Simulation summary

r²SCAN gives Rb2Na3Mg2Sb6 (P4mm) a ratio of the second-greatest to the greatest of the three principal plasma energies of 1. When InAs (wurtzite, P63mc) is measured, the band gap is 0.48 eV (nanostructure, 10 K, polarized photocurrent spectroscopy). HSE06 gives wurtzite InAs a computed least direct gap of 0.47 eV. HSE06 gives Si2P4O3F2 (P21) a computed band gap of 1.19 eV. r²SCAN predicts that La4AgCd3 (Im-3m) has a largest atomic moment of 0.16 μB, a magnetisation of 0.07 T, a size of the spin polarisation at Fermi level of 27 % and a lead of parallel spins over the best other order of 10 meV per magnetic atom. r²SCAN predicts that La2Cu2Cd (P4/mbm) has a formation energy of -0.25 eV per atom. r2SCAN+rVV10 predicts that Na2CdSn (P63/mmc) has a plasmonic quality −ε1/ε2 at 1550 nm of 0.00, a reflectance at 1550 nm of 37 %, a transmittance of daylight through a film 10 nm thick of 16 % and a contrast of the reflectance between polarisations at 1550 nm of 14 points. Experimentally, CaCuIn2 (Cmcm) has a volume of 22.09 Å³/atom (diffraction). r²SCAN gives CaCuIn2 (Cmcm) a volume of 22.1 Å³ per atom. HSE06 gives Ba5Zr3Ti2O15 (R-3m) a computed band gap of 3.96 eV. PBEsol gives AuCdSn (F-43m) a resistivity at 300 K of a square wire 8 nm wide, with spin-orbit coupling of 22.3 μΩ cm. r2SCAN, from the optical spectrum predicts that Pt3CdIn5 (P3m1) has a plasma energy of the free electrons of 7.06 eV. the Bethe-Salpeter equation (on r2SCAN's bands) gives low-cristobalite GaPO4 (gap: G0W0) a binding energy of the lowest singlet exciton by the Bethe-Salpeter equation of 1.141 eV, a height of the first bright exciton above the lowest singlet of 706 meV, a separation of the lowest singlet from the first that isn't dark of 523 meV, a total oscillator strength of the first bright exciton of 0.97 per nm³, a best-polarised oscillator strength of the first bright exciton of 2.9 per nm³ and a height of the lowest singlet exciton above the lowest triplet of 265.6 meV. r2SCAN+rVV10 predicts that Ba2NiTiO6 (R-3m) has a volume of 12.6 Å³ per atom. r2SCAN+rVV10 predicts that CaZn2 (Imma) has a volume of 20.3 Å³ per atom. r2SCAN+rVV10 gives CsCaICl2 (Cmcm) a density-of-states mass of the electrons of 0.98 mₑ, an electron mass in the lightest direction of 0.43 mₑ, an electron mass in the heaviest direction of 1.68 mₑ, an electrons' distance to the next band at their edge of 0.30 eV, a density-of-states mass of the holes of 3.15 mₑ and a hole mass in the lightest direction of 0.40 mₑ. r²SCAN predicts that InSn2ICl4 (I4/mcm) has a density-of-states mass of the holes of 1.02 mₑ, a holes' distance to the next band at their edge of 0.26 eV, a holes' least distance to the next band, among the states near their edge of 0.13 eV, a ratio of the heavier carrier's mean mass to the lighter one's of 2.06 and a mean mass of the heavier carrier of 0.61 mₑ. r²SCAN gives In3GaN4 (I-42m) a formation energy of -0.20 eV per atom. the learned potential PET-MAD (on structures that it relaxed and DFT didn't) gives LiAcCl4 (I41/a) (ion: Li, by: vacancy) a migration barrier for Li by vacancies, by a learned potential of 0.21 eV and a migration barrier for Li by vacancies in all three directions, by a learned potential of 0.21 eV. r²SCAN predicts that SrZn2P2 (Pnma) has a formation energy of -0.82 eV per atom. r²SCAN gives KAlTe2 (I-42d) a net magnetic moment of 0.00 μB per atom. r2SCAN+rVV10 gives GaMoO4 (C2/m) a volume of 10.3 Å³ per atom. r2SCAN+rVV10 gives Ga2SnSiS6 (P1) a cohesive energy of 4.01 eV/atom. PBEsol, quasi-harmonic to first order predicts that YTh2S (R3m) has a mean linear thermal expansion at 300 K by PBEsol of 10.3 10⁻⁶/K, a mean linear thermal expansion from 300 to 1000 K by PBEsol of 11.2 10⁻⁶/K and a mean Grüneisen parameter at 300 K by PBEsol of 1.24. linear response in PBEsol predicts that La2CuSb2 (P-4m2) has an electron-phonon coupling λ of 0.23. r²SCAN predicts that CsRbSeO4 (P3m1) has a highest vibration at Γ, without the longitudinal shift of 903 cm⁻¹, a frequency of the strongest infrared line of 841 cm⁻¹, a share of the strongest infrared line in the strength of all of 24 %, a strength of the strongest infrared line of 515 km/mol per formula unit and a strength per volume of all the infrared lines of 14.54 km/mol per Å³.